Simulation summary

Task: estimate the GFN1-xTB (tight binding) result for CoNi3Si8 (No. 65).
Answer: volume 15 Å³ per atom

Q: What does LAK give for Ga2In2SeTe3 (No. 42) (uniaxial strain ε = +4.5% along [010])?
A: The volume is 34 Å³ per atom.

Q: What does PET-OMat-S (machine-learned potential) give for CoIr2Ru3 (No. 12)?
A: The volume is 14 Å³ per atom.

Task: estimate the PET-OMat-S (machine-learned potential) result for Mg2Pb2Se3Te (No. 160).
Answer: volume 35 Å³ per atom

Measurements on Ge (Fd-3m) find a volume of 22.64 Å³/atom (298 K, diffraction).
Q: What does LDA give for diamond-cubic Ge?
A: The volume is 23 Å³ per atom.

Q: What does PBEsol give for GeNiPtSi (No. 6) ((100) in-plane biaxial strain of -1%)?
A: The volume is 14 Å³ per atom.

In the lab, Lu2O3 (I213) shows a volume of 14.02 Å³/atom (diffraction).
Task: estimate the PBEsol+D3(BJ) result for Lu2O3 (R3m).
Answer: volume 14 Å³ per atom

Task: estimate the PET-MAD-S 1.6 (machine-learned potential) result for Ba2NbO6Zr (No. 123) (uniaxial strain ε = -4.5% along [001]).
Answer: volume 14 Å³ per atom

When NaO2Sc (R-3m) is measured, the volume is 11.77 Å³/atom (diffraction).
Task: estimate the PET-MAD-S 1.6+D3(BJ) (machine-learned potential) result for O3-NaO2Sc.
Answer: volume 11 Å³ per atom

Q: What does PBE give for AuSbSn8 (No. 21)?
A: The volume is 28 Å³ per atom.

Task: estimate the PBEsol result for NiPtAg2Co4 (P4/mmm).
Answer: volume 13 Å³ per atom

Q: What does PET-OMAD-S (machine-learned potential) give for As2CdPb (No. 39)?
A: The volume is 30 Å³ per atom.